First-principles data

With MACE-MPA-0 (machine-learned potential), we obtain for Eu₃Sb₅O₁₂ (I4̄3m) a formation energy of -2.1 eV per atom.
Calculations on Al₄Te₂SeS (P3m1) (0.5 GPa) with PBE+D3(BJ) yield a volumetric change of -1.717 %.
Measurements on TaC (Fm-3m) find a bulk modulus of 283 GPa (rock salt, single crystal, from measured single-crystal elastic constants). Calculations on rock-salt tantalum monocarbide with GGA-PBE yield a K0 of 328 GPa.
Measurements on BaS (Fm-3m) find a smallest direct gap of 3.94 eV (NaCl type, single crystal, 2 K, direct gap at X point). With HSE06@PBE, we obtain for rock-salt barium sulphide (Fm3̄m) a calculated minimum direct band gap of 3.246 eV.
Calculations on CoAg2Al (P3m1) (at 10 GPa) with r²SCAN yield a magnetic moment per atom of 0.4 μB/atom.
Calculations on Y₄PO₄Cl (P2/m) with PBE0@PBE yield a calculated minimum direct band gap of 3.073 eV.
As measured, unstrained PtS (P42/mmc) has a band gap of 0.64 eV (thermal gap). With GW (G0W0 from PBE), we obtain for PtS (P42/mmc) (+1.5% biaxial strain in the (100) plane) a calculated minimum direct band gap of 1.153 eV.
With PET-OMat-S (machine-learned potential), we obtain for MgHg₄Se₃Te₂ (R3m) a volume of 32 Å^3/atom.
With r²SCAN, we obtain for tetragonal lanthanum dicarbide (+1.6% [001] uniaxial strain, lateral dimensions fixed) a softest optical mode frequency at q = 0 (negative if unstable) of 285.4 cm⁻¹.
Calculations on potassium aluminum molybdate (P3̄m1) (4.5 GPa) with HSE06@PBE yield a calculated minimum direct band gap of 5.747 eV.
With WC, we obtain for cuprous aluminate (Pna2₁) ((010) plane strained biaxially by +3%, remaining dimensions unchanged) an electron effective mass of 0.66 mₑ.
As measured, unstrained AlN (P63mc) has a volume of 10.43 Å³/atom (diffraction). With GGA-PBEsol, we obtain for zinc-blende aluminum nitride ((111) in-plane biaxial strain of -2%) a volume of 10 Å^3/atom.
With GGA-PBE, we obtain for Y₃Si₆N₁₁ (P4bm) (3 GPa) a volumetric change of -2.057 %.
With PET-OMat-S (machine-learned potential), we obtain for ZnPbS₂ (P4/mmm) (remark: without LO-TO splitting) a maximum zone-center phonon frequency (no LO-TO splitting) of 213 cm⁻¹.
With GGA-PBEsol, we obtain for HfTiSnSiO₈ (I4̄m2) (4 GPa) a calculated minimum direct band gap of 2.942 eV.
With r²SCAN, we obtain for In₂Ga₃AlSb₆ (P3m1) a volume of 31 Å^3/atom.
Calculations on TaNbCN (P6̄) ((112̄0) in-plane biaxial strain of +1.5%) with PW91 yield a volume of 12 Å^3/atom.
Calculations on Ti₅CN₄ (I4/m) with r²SCAN yield a density of states within about 0.2 eV of the Fermi energy of 0.376 states/eV per atom.
Calculations on PbAl2HfO6 (P-3m1) with SevenNet-l3i5 (machine-learned potential) (remark: without LO-TO splitting) yield a maximum zone-center phonon frequency (no LO-TO splitting) of 831 cm⁻¹.
With PET-OMat-S (machine-learned potential), we obtain for Na₂Sb₂TeSe₃ (Pm) ((001) in-plane biaxial strain of -2%) a volume of 27 Å^3/atom.
With PET-OMat-S (machine-learned potential), we obtain for PtCo7Si4 (Pmm2) a formation energy of -0.4 eV per atom.
With rev-vdW-DF2, we obtain for GeSiC₂ (P6̄m2) a calculated minimum direct band gap of 1.579 eV.
Calculations on Ga₂Al₂N₃As (P3m1) with GGA-PBEsol (remark: doubtful: it includes the strain energy of another functional's geometry) yield a formation energy of -0.7 eV per atom.
With GGA-PBE, we obtain for Al₄PAs₃ (Amm2) a volume of 23 Å^3/atom.